First-principles data

When a titanium dopant on a tantalum site (site 4 of 4) in Ta3S2 (Aem2) (substituted fraction x = 1/24) is calculated with DFT (PBE), the unit-cell edge length a is 7.519 Å, the lattice constant b is 17.39 Å, the unit-cell parameter c is 5.644 Å, the mean distance between the dopant and its 3 nearest neighbours is 2.430 Å and the volumetric strain based on volume per atom is -0.134 %.
In experiments on unstrained PbTiO3 (tetragonal perovskite (E2_1), P4mm), a = 3.9, c = 4.14 Å. When tetragonal PbTiO3 (P4mm) (biaxially strained by +2% in the (001) plane) is calculated with DFT (PBEsol), the unit-cell edge length a is 3.952 Å and the unit-cell parameter c is 4.032 Å.
In the lab, CaTe (Fm-3m) shows a = 6.358 Å (cubic) and a density of 4.33 g/cm³ (B1). We ran DFT (PBEsol) on rock-salt CaTe and found that its unit-cell edge length a is 6.298 Å, its density ρ is 4.459 g/cm³, its mean distance to the closest neighbouring atom is 3.149 Å and its minimum atomic pair distance r_min is 3.149 Å.
When C substituting for N (site 3 of 6) in AlGaNP (Pm) (16.7% C) is calculated with DFT (PBE), the unit-cell edge length a is 6.050 Å, the lattice constant b is 3.481 Å, the unit-cell parameter c is 17.90 Å, the mean distance between the dopant and its 4 nearest neighbours is 2.019 Å and the volumetric strain based on volume per atom is -0.181 %.
In experiments on VN (face-centred cubic, Fm-3m), the density is 6.13 g/cm³. When WC-type VN (P-6m2) is calculated with DFT (PBEsol), the unit-cell edge length a is 2.713 Å, the unit-cell parameter c is 2.623 Å, the density ρ is 6.452 g/cm³, the mean distance to the closest neighbouring atom is 2.043 Å and the minimum atomic pair distance r_min is 2.043 Å.
As measured, Sr2OI2 (Ibam) has a = 7.412 Å (X-ray diffraction, on the paper's own axes). We ran DFT (PBE) on Sr2OI2 (Ibam) and found that its unit-cell edge length a is 7.746 Å, its lattice constant b is 13.04 Å, its unit-cell parameter c is 6.543 Å, its density ρ is 4.473 g/cm³, its mean distance to the closest neighbouring atom is 2.804 Å and its average distance between Sr and its 2 nearest neighbours is 2.396 Å.
When NbMo (P2/m) is calculated with DFT (PBEsol), the unit-cell edge length a is 2.785 Å, the lattice constant b is 4.501 Å, the unit-cell parameter c is 7.792 Å, the density ρ is 9.633 g/cm³, the mean distance to the closest neighbouring atom is 2.695 Å and the ∠(a, c) of the conventional cell is 90.23 °.
We ran DFT (PBE) on a magnesium dopant on an indium site (next to 3 As and 1 P) in In2GaPAs2 (P3m1) (substituted fraction x = 1/8) and found that its unit-cell edge length a is 4.179 Å, its unit-cell parameter c is 10.44 Å, its mean distance between the dopant and its 4 nearest neighbours is 2.566 Å and its volumetric strain based on volume per atom is -1.255 %.
When HfO2 (phase not stated) is measured, the density is 10.108 g/cm³ (X-ray diffraction). We ran r2SCAN meta-GGA on HfO2 (P42/nmc) and found that its unit-cell edge length a is 3.561 Å, its unit-cell parameter c is 5.173 Å, its density ρ is 10.66 g/cm³, its mean distance to the closest neighbouring atom is 2.051 Å and its minimum atomic pair distance r_min is 2.051 Å.
When ZrV2O6H2 (P-3m1) is calculated with PBE+D3(BJ), the unit-cell edge length a is 5.794 Å, the unit-cell parameter c is 5.538 Å, the density ρ is 3.002 g/cm³, the mean distance to the closest neighbouring atom is 1.705 Å and the avg. interlayer spacing is 5.538 Å.
When Hf5CN4 (I4/m) is calculated with DFT (PBE), the unit-cell edge length a is 7.210 Å and the unit-cell parameter c is 4.556 Å.
When TiNbC (P3m1) is calculated with DFT (PBEsol), the unit-cell edge length a is 3.057 Å, the unit-cell parameter c is 4.896 Å, the density ρ is 6.402 g/cm³, the mean distance to the closest neighbouring atom is 2.134 Å and the minimum atomic pair distance r_min is 2.116 Å.